First-principles data

trigonal AlGaBAs₃ (P3m1), +1.6% isotropic strain within the (0001) plane by r2SCAN => V/N 20.3 Å3/atom
Cu3Au-type PtNi₃ by PBEsol => V/N 11.7 Å3/atom
monoclinic ordered In₀.₈Al₀.₂P₀.₆Sb₀.₄ (Cm) by PBEsol => V/N 27.5 Å3/atom
cubic ordered Al₀.₇₅Ga₀.₂₅P (P4̄3m), -0.75% [001] uniaxial strain by PET-OMat-S (machine-learned potential) => V/N 20.8 Å3/atom
hexagonal PtCo (P6₃/mmc) by LDA => V/N 12.8 Å3/atom [measured: PtCo (P4/mmm): volume = 13.34 Å³/atom (diffraction)]
AlIn2GaO6 (R3) by PBE => V/N 11.2 Å3/atom
trigonal Sc₂Ge₂Se₅ (P3̄m1) by LDA => V/N 22.0 Å3/atom
cubic ordered SrHf₀.₅Zr₀.₅O₃ (Fm3̄m), external pressure of 3 GPa by LAK => V/N 14.1 Å3/atom
cubic CoAl (cobalt monoaluminide) (P2₁3), +0.5% [001] uniaxial strain by EAM (force field) => V/N 14.0 Å3/atom
rhombohedral perovskite lanthanum aluminium oxide, external pressure of 3 GPa by PBEsol => V/N 10.6 Å3/atom [measured: LaAlO3 (R-3c) at ambient pressure: volume = 11.05 Å³/atom (diffraction)]
trigonal Ti₃SrBa₂O₉ (P3m1) by MACE-MPA-0+D3(BJ) (machine-learned potential) => V/N 12.7 Å3/atom
monoclinic In₅AuNi₂Pd₂ (Pm) by PET-MAD-S 1.6 (machine-learned potential) => V/N 18.6 Å3/atom